First-principles data

Calculations on ZnYMgCa [P4mm, tetragonal] with DFT (PBEsol) yield a volume of 25 Å³ per atom.
With hybrid DFT (HSE06), we obtain for ordered Ag₂CdSn₀.₅Ge₀.₅S₄ [Pm, monoclinic] a volume of 24 Å³ per atom.
With MEAM (force field), we obtain for Ca4Mg [P-421c] a volume of 40 Å³ per atom.
With r2SCAN+rVV10, we obtain for Al₂NiRu₂Nb [Amm2, orthorhombic] a volume of 14 Å³ per atom.
With r2SCAN+D3(BJ), we obtain for TlLiCl₄ [C2/m, monoclinic] a volume of 24 Å³ per atom.
With DFT (PBEsol), we obtain for ordered In₀.₂₅Al₀.₅Ga₀.₂₅P₀.₅Sb₀.₅ [P1, triclinic] a volume of 25 Å³ per atom.
With DFT (PBEsol), we obtain for Sn₃Ge₂Si₇ [Cm, monoclinic] a volume of 24 Å³ per atom.
With rVV10, we obtain for PtMnSe₄ [C2/m, monoclinic] (remark: not the ground state) a volume of 22 Å³ per atom.
With DFT (PBEsol), we obtain for ordered CdSe₀.₂₅S₀.₂₅Te₀.₅ [Pm, monoclinic] a volume of 30 Å³ per atom.
Calculations on Ni₅Pt₂Co₂ [C2/m, monoclinic] with DFT (r2SCAN) yield a volume of 12 Å³ per atom.
Calculations on SnPbSe₂ [Cmmm, orthorhombic] with DFT (PBEsol) yield a volume of 27 Å³ per atom.
With DFT (r2SCAN), we obtain for Ti3Sn [Cmcm] a volume of 18 Å³ per atom.
Calculations on BaMnP2Se8 [P-3] with DFT (PBEsol) yield a volume of 24 Å³ per atom.
With r2SCAN+D3(BJ), we obtain for hcp silver [P6₃/mmc, hexagonal] a volume of 17 Å³ per atom. In experiments on Ag (P63/mmc), the volume is 17.81 Å³/atom (diffraction).
With DFT (r2SCAN), we obtain for SrAs [Immm, orthorhombic] a volume of 33 Å³ per atom.
Calculations on ordered Ga₀.₂Al₀.₈As₀.₈Sb₀.₂ [I-4m2, tetragonal] with DFT (r2SCAN) yield a volume of 24 Å³ per atom.
With DFT (r2SCAN), we obtain for Ag2La4HgSn [Pmmm] a volume of 29 Å³ per atom.
With MACE-MPA-0 (machine-learned potential), we obtain for BaAuSn [P63/mmc] a volume of 33 Å³ per atom.
Calculations on PdZn8 [I4/mmm] with DFT (PBEsol) yield a volume of 14 Å³ per atom.
With MACE-MPA-0 (machine-learned potential), we obtain for Cu2RhTi2Al [I4/mmm] a volume of 14 Å³ per atom.
Calculations on ordered ZrTe₀.₅Se₀.₅ [Amm2, orthorhombic] with DFT (r2SCAN) yield a volume of 22 Å³ per atom.
Calculations on Na₄Ba₄SeS₃F₄ [I4mm, tetragonal] with DFT (r2SCAN) yield a volume of 23 Å³ per atom.
Calculations on Na2LaYTe3S [Pm] with PET-OMat-S (machine-learned potential) yield a volume of 32 Å³ per atom.
With DFT (PBEsol), we obtain for Heusler InAu₂Pr a volume of 21 Å³ per atom. In experiments on it, the volume is 21.95 Å³/atom (diffraction).